DFT results

Within r2SCAN, rhombohedral FeCrS3 (space group R3c, no. 161) is found to have a volume per atom of 17 Å^3/atom. chalcopyrite In0.5Al0.5As (space group I-42d, no. 122) (light: sun, lifetime: 1, gap: HSE06, bands: semilocal) was studied in HSE06, with r²SCAN's spin-orbit correction, where its theoretical band gap Eg in the photovoltaic cell equals 1.48 eV. orthorhombic LuNiO3 (lutetium nickelate) (space group Cmc2_1, no. 36) was studied in r2SCAN, where its volume per atom equals 11 Å^3/atom. As measured, LuNiO3 (P21/c) has a volume of 10.31 Å³/atom (diffraction). rhombohedral boron monosulfide was studied in r²SCAN+rVV10, where its bulk modulus equals 60 GPa. In the lab, BS (R-3m) shows a bulk modulus of 42.2 GPa (rhombohedral r-BS, powder, 300 K, synchrotron X-ray diffraction in diamond anvil cell). Within r²SCAN+rVV10, monoclinic TiSiOF6 (space group P2_1/c, no. 14) is found to have a theoretical VBM–CBM gap of 3.8 eV. Within r2SCAN, Ba2CrRuO6 (space group P-3m1) is found to have a mass density of 6.68 g/cm^3, an energy above the convex hull of competing phases of -25 meV atom⁻¹ and an atomisation energy per atom of 5.49 eV atom⁻¹. trigonal Co3TiS5 (space group P-3m1, no. 164) was studied in r²SCAN+rVV10, where its ΔEf equals -0.8 eV atom⁻¹. tetragonal SrLa2ZnO5 (space group P4/mbm, no. 127) was studied in r2SCAN, where its theoretical VBM–CBM gap equals 2.9 eV. Na4WSe4S (space group P-1) was studied in r2SCAN, where its volume per atom equals 29 Å^3/atom. Within r²SCAN+U, orthorhombic PdTiO2 (space group Pmma, no. 51) is found to have a theoretical VBM–CBM gap of 0.0 eV. monoclinic Sr2MoOS3 (space group Pc, no. 7) was studied in r2SCAN, where its mass density equals 4.25 g/cm^3, its energy above the convex hull of competing phases equals 94 meV atom⁻¹ and its atomisation energy per atom equals 4.99 eV atom⁻¹. Within r²SCAN+U, monoclinic YMnO2(BO3) (space group C2/m, no. 12) is found to have a total magnetic moment per atom of 0.0 μB/atom. monoclinic TiSnWO7 (space group P2_1/c, no. 14) was studied in r²SCAN+rVV10, where its theoretical VBM–CBM gap equals 2.9 eV. Within r2SCAN, monoclinic Y5FeNi (space group Cc, no. 9) is found to have a bulk modulus of 50 GPa. Nb5CuB3 (space group I4/mcm) was studied in r2SCAN (remark: the magnetic order is undecided), where its total magnetic moment per atom equals 0.0 μB/atom. Within r²SCAN+U, monoclinic BiMnO3 (bismuth manganite) (space group C2/c, no. 15) is found to have a maximum local moment m_max of 3.42 Bohr magnetons, a magnetization of 0.75 T and an energy by which FM order is favored over the best competing order of 29 meV per magnetic atom. As measured, BiMnO3 (C2/c) has a saturation moment per atom of 0.72 μB (monoclinic distorted perovskite, ceramic, 5 K, magnetometry). As measured, BiMnO3 (monoclinic perovskite, C2) has an ordered moment of 3.2 μB (for Mn, 20 K, neutron powder diffraction). tetragonal La4YTi4N10 (space group I4/mmm, no. 139) was studied in r2SCAN, where its volume per atom equals 14 Å^3/atom. Within r2SCAN, Ba4MnFeTa2O12 (space group P42/mmc) is found to have a maximum altermagnetic spin splitting of 0.65 eV, an average altermagnetic spin splitting of 0.220 eV and an energy of the lowest non-altermagnetic order relative to the lowest altermagnetic order of 4.1 meV per magnetic atom. Within optB86b-vdW, SbBr3Cl4 (space group C2/m) is found to have a volume per atom of 30 Å^3/atom. The (10-10) surface of La2Re3O9 (space group P63/m) was studied in r2SCAN (remark: perhaps lowered by a distortion), where its γ_surf equals 1.3 J/m². Mo3Al4B2 (space group Cmmm) was studied in r2SCAN, where its ΔEf equals -0.4 eV atom⁻¹. Within r2SCAN, monoclinic AlRuO3 (space group Pc, no. 7) is found to have a mass density of 6.08 g/cm^3, an energy above the convex hull of competing phases of 78 meV atom⁻¹, an atomisation energy per atom of 5.80 eV atom⁻¹ and a density of states at the Fermi energy of 0.21 per eV per atom. Within r²SCAN+U, IrMoO6 (space group Pn-3) is found to have a theoretical VBM–CBM gap of 0.0 eV. Within HSE06+D3, rhombohedral CuSnP (space group R3m, no. 160) is found to have a total magnetic moment per atom of 0.0 μB/atom. rhombohedral CoFe2In3AlO10 (space group R3m, no. 160) was studied in r²SCAN+U, where its volume per atom equals 12 Å^3/atom. hexagonal Y5Si3C (space group P6_3/mcm, no. 193) was studied in r²SCAN+rVV10, where its mass density equals 4.52 g/cm^3, its energy above the convex hull of competing phases equals 48 meV atom⁻¹, its atomisation energy per atom equals 5.62 eV atom⁻¹ and its density of states at the Fermi energy equals 0.70 per eV per atom. monoclinic GaAlB2O6 (space group C2/c, no. 15) was studied in r2SCAN, where its total magnetic moment per atom equals 0.0 μB/atom. tetragonal BaCl2 (barium chloride) (space group P4_2/mnm, no. 136) was studied in DD-RSH-CAM with spin-orbit coupling, where its theoretical lowest direct band-to-band transition energy minus band gap in DD-RSH-CAM equals 0.00 eV. tetragonal Zr3CO4 (space group P4_2/mmc, no. 131) was studied in r²SCAN+rVV10, where its theoretical VBM–CBM gap equals 0.0 eV. hexagonal MgHfTi2C2 (space group P6_3/mmc, no. 194) was studied in r2SCAN, where its total magnetic moment per atom equals 0.0 μB/atom. Within B3LYP, PtWO4 (space group Cmmm) is found to have a total magnetic moment per atom of 0.0 μB/atom. Within r2SCAN, triclinic Ba2RuO6 (space group P-1, no. 2) (remark: the magnetic order is undecided) is found to have a maximum local moment m_max of 0.83 Bohr magnetons, a magnetization of 0.00 T and an energy by which FM order is favored over the best competing order of -1 meV per magnetic atom.